First-principles data

crystal  symmetry  system  functional  average volume per atom [Å^3/atom]  expt.
AuAlTe₂  I-42d  no spin  r²SCAN+rVV10  30  -
NaSnN  P6₃mc  -  optB86b-vdW  18  volume 17.44 Å³/atom (220 K, diffraction)
NaGa₃  I-4m2  -  DFT-r2SCAN  23  -
FePd₂Cu  I4/mmm  -  DFT-PBE  14  -
antiperovskite Ni₃GaN  -  -  DFT-r2SCAN  10  -
scandium oxyfluoride (ScOF)  I4₁md  -  DFT-r2SCAN  14  ScOF (P21/c): volume 11.46 Å³/atom (diffraction)
ScGeS₃  R-3  -  rev-vdW-DF2  22  -
ordered Ba₀.₅Ca₀.₅As  P-62m  -  r²SCAN+rVV10  31  -
TlBa₂BiO₆  Fm-3m  -  DFT-PBEsol  16  -
BeSnF₄  Pmn2₁  -  DFT-r2SCAN  15  -
TaNb₂  I4/mmm  -  DFT-r2SCAN  18  -
WIr₂  Immm  -  DFT-r2SCAN  15  -
Mg3InAs3  C2221  -  DFT-r2SCAN  25  -
Cu₂ZnHfTe₄  P-42m  -  DFT-PBE  29  -
YNiAl₄Ge₂  R-3m  -  DFT-r2SCAN  18  -
NaCa₄Ta₃S₁₂  P2₁/c  -  DFT-r2SCAN  28  -